Calculated properties

r2SCAN+U predicts that MgCoCr₄O₈ [#119] has a highest phonon frequency ω_max of 702 1/cm, a highest zone-centre LO frequency of 700 1/cm, an arithmetic mean of the phonon frequencies of 414 1/cm, a first-moment Debye temperature of 793 K, a width of the widest forbidden frequency range between phonon bands of 34 1/cm and a zero-point energy of 76.9 meV per atom.
r2SCAN meta-GGA gives Ca₅N₂S₂ [#12] a highest phonon frequency ω_max of 500 1/cm, a highest zone-centre LO frequency of 498 1/cm, an arithmetic mean of the phonon frequencies of 237 1/cm, a first-moment Debye temperature of 455 K, a width of the widest forbidden frequency range between phonon bands of 0 1/cm and a zero-point energy of 44.1 meV per atom.
r2SCAN+rVV10 predicts that Cs₂CuNbSe₄ [#70] has a highest phonon frequency ω_max of 337 1/cm, a highest zone-centre LO frequency of 337 1/cm, an arithmetic mean of the phonon frequencies of 127 1/cm, a first-moment Debye temperature of 243 K, a width of the widest forbidden frequency range between phonon bands of 71 1/cm and a zero-point energy of 23.5 meV per atom.
r2SCAN+U predicts that ZnCoF4 [P21/c] has a highest phonon frequency ω_max of 523 1/cm, an arithmetic mean of the phonon frequencies of 263 1/cm, a first-moment Debye temperature of 505 K, a width of the widest forbidden frequency range between phonon bands of 0 1/cm, a zero-point energy of 49.0 meV per atom and a gravimetric heat capacity at constant volume (298 K) of 0.642 J g⁻¹ K⁻¹.
r2SCAN meta-GGA predicts that Ag₆SeF₁₂ [#148] (remark: has imaginary modes; may be too low, without LO-TO splitting) has a highest phonon frequency ω_max of 486 1/cm.
r2SCAN+rVV10 gives RbGdTe₄ [#125] a highest phonon frequency ω_max of 181 1/cm, an arithmetic mean of the phonon frequencies of 92 1/cm, a first-moment Debye temperature of 177 K, a width of the widest forbidden frequency range between phonon bands of 34 1/cm, a zero-point energy of 17.1 meV per atom and a gravimetric heat capacity at constant volume (298 K) of 0.195 J g⁻¹ K⁻¹.
r2SCAN+rVV10 predicts that MgAl₂Te₄ [#121] has a highest phonon frequency ω_max of 372 1/cm, a highest zone-centre LO frequency of 372 1/cm, an arithmetic mean of the phonon frequencies of 169 1/cm, a first-moment Debye temperature of 324 K, a width of the widest forbidden frequency range between phonon bands of 98 1/cm and a zero-point energy of 31.4 meV per atom.
r2SCAN+rVV10 predicts that La₃MnS₆ [#36] (remark: may be too low, without LO-TO splitting) has a highest phonon frequency ω_max of 352 1/cm.
r2SCAN meta-GGA predicts that C40 tantalum disilicide has a highest phonon frequency ω_max of 417 1/cm, an arithmetic mean of the phonon frequencies of 260 1/cm, a first-moment Debye temperature of 499 K, a width of the widest forbidden frequency range between phonon bands of 18 1/cm, a zero-point energy of 48.4 meV per atom and a gravimetric heat capacity at constant volume (298 K) of 0.274 J g⁻¹ K⁻¹. As measured, it has a Debye temperature of 552 K (from elastic constants, resonant ultrasound).
r2SCAN+rVV10 predicts that Sr₃AlAs₃ [#64] has a highest phonon frequency ω_max of 358 1/cm, a highest zone-centre LO frequency of 358 1/cm, an arithmetic mean of the phonon frequencies of 147 1/cm, a first-moment Debye temperature of 282 K, a width of the widest forbidden frequency range between phonon bands of 82 1/cm and a zero-point energy of 27.3 meV per atom.
r2SCAN+U predicts that rhodonite (manganese metasilicate) [#2] has a highest phonon frequency ω_max of 1149 1/cm, a highest zone-centre LO frequency of 1149 1/cm, an arithmetic mean of the phonon frequencies of 452 1/cm, a first-moment Debye temperature of 866 K, a width of the widest forbidden frequency range between phonon bands of 111 1/cm and a zero-point energy of 84.0 meV per atom.
r2SCAN+rVV10 predicts that C₄H₄O₄ [#7] has a highest phonon frequency ω_max of 3172 1/cm, a highest zone-centre LO frequency of 3172 1/cm, an arithmetic mean of the phonon frequencies of 1020 1/cm, a first-moment Debye temperature of 1958 K, a width of the widest forbidden frequency range between phonon bands of 788 1/cm and a zero-point energy of 189.8 meV per atom.
r2SCAN meta-GGA gives TlRaIO6 [P312] a highest phonon frequency ω_max of 691 1/cm, a highest zone-centre LO frequency of 691 1/cm, an arithmetic mean of the phonon frequencies of 327 1/cm, a first-moment Debye temperature of 627 K, a width of the widest forbidden frequency range between phonon bands of 66 1/cm and a zero-point energy of 60.8 meV per atom.
r2SCAN meta-GGA gives BaSrMgTeO₆ [#216] a highest phonon frequency ω_max of 758 1/cm, an arithmetic mean of the phonon frequencies of 329 1/cm, a first-moment Debye temperature of 631 K, a width of the widest forbidden frequency range between phonon bands of 79 1/cm, a zero-point energy of 61.1 meV per atom and a gravimetric heat capacity at constant volume (298 K) of 0.416 J g⁻¹ K⁻¹.
r2SCAN+rVV10 gives TaSb₃S₈ [#166] a highest phonon frequency ω_max of 357 1/cm, an arithmetic mean of the phonon frequencies of 185 1/cm, a first-moment Debye temperature of 355 K, a width of the widest forbidden frequency range between phonon bands of 23 1/cm, a zero-point energy of 34.4 meV per atom and a gravimetric heat capacity at constant volume (298 K) of 0.345 J g⁻¹ K⁻¹.
r2SCAN meta-GGA gives YZnAsO [#129] a highest phonon frequency ω_max of 580 1/cm, a highest zone-centre LO frequency of 560 1/cm, an arithmetic mean of the phonon frequencies of 218 1/cm, a first-moment Debye temperature of 419 K, a width of the widest forbidden frequency range between phonon bands of 71 1/cm and a zero-point energy of 40.6 meV per atom.